DFT results

According to DFT-HSE06, CrZr4 in R-3m, no. 166 has a mean atomic volume of 20.5 Å^3/atom.

Experiment gives unstrained CaF2 (fluorite, Fm-3m) a highest zone-centre phonon of 323 cm⁻¹ (single crystal, 300 K, Raman spectroscopy). According to AM05, CaF2 in Fm-3m (+1.12% shear strain between [110] and [001]) (remark: without LO-TO splitting) has a top zone-centre optical mode of 318 cm^-1.